formula  space group  experimental value  theory  calculated energy gap [eV]
CsSc$_{2}$SbTe$_{2}$  P$\bar{3}$m1  -  r2SCAN  0.15
magnesium nitrate (Mg(NO$_{3}$)$_{2}$)  Pa$\bar{3}$  -  PBEsol  3.87
copper(I) vanadate (Cu$_{3}$VO$_{4}$)  I$\bar{4}$2m  optical gap = 1.17 eV (roughly, at an unstated temperature, by diffuse reflectance, on a powder)  HSE06+D3  1.83
zinc oxide (ZnO)  F$\bar{4}$3m  band gap = 3.27 eV (zinc blende)  DD-r2SCANH with spin-orbit coupling  3.16